Calculated properties

* BeHgZnSe3 (Imm2): HSE06 calculated E_g (direct) 1.648 eV
* L10 MnNi (No. 123): HISS atomic volume 13.0 Å^3/atom [experimental value: volume 11.89 Å³/atom (diffraction)]
* ZnMoO4 (P2/c): PET-MAD-S 1.6 (machine-learned potential) atomic volume 10.9 Å^3/atom [experimental value: ZnMoO4 (P-1): volume 14.27 Å³/atom (diffraction)]
* Cd3Hg2S5 (No. 160), uniaxial strain ε = -3% along [0001]: r²SCAN atomic volume 25.4 Å^3/atom
* HfSe6Zr2 (No. 162): LDA calculated band gap 0.27 eV
* Hf2PtAl3 (Cmmm): r2SCAN+SOC heat of formation -0.67 eV atom⁻¹
* TaAsO5 (P4/nmm): r2SCAN+rVV10 atomic volume 12.6 Å^3/atom
* Al4GeO8 (No. 12), uniaxial strain ε = +1% along [100]: r²SCAN a-axis lattice constant 11.85 angstrom, b 2.904 angstrom, c-axis lattice parameter 9.150 angstrom, mass density 3.968 g cm⁻³, mean nearest-neighbour (NN) spacing 1.794 angstrom, shortest bond length from Al to its first coordination sphere 1.745 angstrom [experimental value: unstrained Al4GeO8 (phase not stated): density 3.63 g/cm³]
* CuNd2Pt (No. 38): GGA-PBEsol mass density 10.17 g cm⁻³, mean nearest-neighbour (NN) spacing 2.825 angstrom, a-axis lattice constant 4.339 angstrom, b 3.896 angstrom, c-axis lattice parameter 10.57 angstrom, average of the 7 shortest interatomic distances from the Nd site 3.005 angstrom
* GeSi3Sn2 (No. 156): GGA-PBEsol (remark: without LO-TO splitting) top zone-centre optical mode 452 1/cm
* PbS4SnZn2 (No. 10): r²SCAN atomic volume 20.6 Å^3/atom
* Hf2PbC (P63/mmc), +1.5% biaxial strain in the (0001) plane, other dimensions held: GGA-PBEsol softest optical mode frequency at q = 0 (negative if unstable) 43.43 1/cm
* O2S3Sb2Sr2 (No. 12): DD-RSH-CAM calculated E_g (direct) 1.842 eV [experimental value: O2S3Sb2Sr2 (P21/c): band gap 2.44 eV (powder, diffuse reflectance)]
* GeO4Si (No. 8): r²SCAN atomic volume 16.4 Å^3/atom
* InNO2Zn2 (No. 36): vdW-DF-cx atomic volume 13.3 Å^3/atom
* Al2GaIn2N5 (No. 119): r²SCAN elastic constant C13 143.9 GPa, elastic constant C33 240.0 GPa, elastic constant C44 121.5 GPa, ν_VRH 0.286, Vickers hardness predicted by an empirical model 13.29 GPa, longitudinal wave speed c_L in a polycrystal 7.237 km/s
* Rh (Fm-3m): HSEsol density of electronic states g(E) within roughly 0.4 eV on either side of the Fermi level 0.885 states/eV per atom
* Ca2PRh3 (No. 166): GGA-PBEsol (remark: without LO-TO splitting) top zone-centre optical mode 297 1/cm
* AuO2Sc (No. 166), +1% (0001) biaxial strain: AM05 atomic volume 13.9 Å^3/atom
* Ti8PbGe3 (Imm2): r²SCAN density of electronic states g(E) within roughly 0.4 eV on either side of the Fermi level 0.741 states/eV per atom, mixing enthalpy with respect to P63/mmc Ti2Ge and P63/mmc Ti2Pb 23.99 meV per atom
* MoTa3W2 (No. 123): PET-OMat-S (machine-learned potential) elastic constant C44 53.99 GPa, ν_VRH 0.373, longitudinal wave speed c_L in a polycrystal 4.401 km/s, v_t (polycrystal) 1.981 km/s, Debye temperature (elastic) 258.6 K
* AuCaLi (No. 44), P = 3 GPa: HSE06 calculated band gap 0.00 eV [experimental value: AuCaLi (Pnma) at ambient pressure: band gap 0 eV (metallic, no gap)]
* indium(III) nitride (No. 216), P = 2.5 GPa: r²SCAN (remark: without LO-TO splitting) top zone-centre optical mode 472 1/cm [experimental value: InN (F-43m): highest zone-centre phonon 457 cm⁻¹ (film, Raman scattering)]
* Ti2Zn3Zr (No. 123): GGA-PBEsol K_0 123 GPa
* 3R-molybdenum diselenide (No. 160), uniaxial strain ε = +1.5% along [11-20]: r2SCAN+D3(BJ) softest optical mode frequency at q = 0 (negative if unstable) 169.5 1/cm
* C5Ti6 (No. 12): HSE06 density of electronic states g(E) within roughly 0.4 eV on either side of the Fermi level 0.219 states/eV per atom
* Nb2Ni (Fmmm): HSEsol density of electronic states g(E) within roughly 0.2 eV on either side of the Fermi level 0.596 states/eV per atom, average band velocity magnitude at E_F 5.681 10⁵ m/s
* AlB2-type ScB2 (P6/mmm), +1.6% biaxial strain in the (0001) plane: HSE06 atomic volume 10.2 Å^3/atom [experimental value: unstrained ScB2 (P6/mmm): volume 10.08 Å³/atom (diffraction)]
* Bi3Br2Ca6I (No. 12): GGA-PBEsol harmonic mean of the directional hole effective masses 0.309 m_e, VRH shear modulus G 13.61 GPa, Young's modulus (Voigt–Reuss–Hill average) 34.81 GPa, ν_VRH 0.279, longitudinal wave speed c_L in a polycrystal 3.009 km/s
* AgCl3Mg (No. 148), +3% (0001) biaxial strain: HSE06+BSE E_b^exc of the direct-exciton ground state 0.641 eV, energy of the lowest optically active exciton 4.088 eV, refractive index at λ = 589 nm from the Bethe–Salpeter equation 1.956
* AsGa8P7 (No. 216): PET-MAD-S 1.6+D3(BJ) (machine-learned potential) heat of formation -0.50 eV atom⁻¹
* BSe (R-3m): rev-vdW-DF2 atomic volume 16.4 Å^3/atom